tetragonal SnZn2Ni5 (I4/mmm)
functional: r2SCAN, harmonic
minimum optical phonon frequency at q = 0 (r2SCAN, imaginary given as negative): 127 cm⁻¹
r2SCAN maximum zone-center phonon frequency without the nonanalytic correction: 262 cm⁻¹
min. cell-doubling phonon freq. (r2SCAN, imaginary as negative): 70 cm⁻¹
r2SCAN most negative phonon frequency (0 if no imaginary modes): 0 cm⁻¹
highest frequency in the r²SCAN phonon dispersion: 275 cm⁻¹
average phonon frequency (r2SCAN): 176 cm⁻¹

tetragonal SnBa4S5 (I4)
functional: r2SCAN+rVV10
¹¹⁹Sn QS: 1.74 mm/s

cubic AlVFe2 (Fm-3m)
functional: time-dependent r2SCAN
position of the main maximum of −Im(1/ε) in TD-DFT: 22.9 eV

trigonal ordered Hf0.375Zr0.625N (P-3m1)
functional: r2SCAN
E_f: -1.97 eV atom⁻¹

trigonal SrGeTeO6 (P312), compare: elements
functional: LDA
V_0 (LDA): 13.06 Å³ per atom
E_form calculated within the LDA: -2.126 eV atom⁻¹
lab value: volume = 13.34 Å³/atom (diffraction)

orthorhombic AlGa2Er6 (Immm)
functional: r2SCAN+rVV10
principal plasma energy ratio ħω_p,mid/ħω_p,max: 0.83
solar absorption efficiency of a flat surface: 44 %
daylight transmittance at a film thickness of 10 nm: 29 %
−Re(ε)/Im(ε) at a wavelength of 633 nm: 0.21
optical reflectance for 633 nm light: 55 %
polarization-dependent reflectance difference (633 nm): 10 points

monoclinic MgTeO4 (P21/c), temperature: 900, bands: hse06, carriers: holes, doping: 19
functional: AMSET without the carriers' screening of phonons (r2SCAN's bands fitted to HSE06's, with spin-orbit coupling)
hole mobility at 900 K (AMSET): 1 cm²/(V s)
hole mobility μ_h at 900 K along the second-highest-mobility axis (AMSET): 1 cm²/(V s)
POP share of the total hole scattering rate at 900 K (pure crystal): 99 %
1/τ_POP (holes, pure crystal, 900 K): 924.4 per ps
AMSET-calculated mobility at 900 K for a hole concentration of 10¹⁹ cm⁻³: 1 cm²/(V s)
σ (p = 10¹⁹ cm⁻³, 900 K, AMSET): 1 S/cm

rock-salt sodium chloride, carriers: electrons, per-atom: 0.05
functional: r2SCAN
r2SCAN-calculated critical temperature for superconductivity at an electron doping level of 0.05 per atom: 0.0 K
superconducting critical temperature T_c at an electron doping of 0.05 per atom (anisotropic theory, r2SCAN): 0.0 K
r2SCAN λ_ep at 0.05 e⁻/atom doping: 0.24
logarithmic average phonon frequency ω_log at a doping of 0.05 electrons per atom in r2SCAN: 17.3 meV